Calculated properties

| formula | experimental value | functional | computed least direct gap [eV] | computed band gap with spin-orbit coupling [eV] |
|---|---|---|---|---|
| NiAs-type manganese selenide | MnSe (F-43m): band gap = 3.4 eV (film); MnSe (NaCl type, Fm-3m): band gap = 2.5 eV | HSE06 | 2.65 | 2.00 |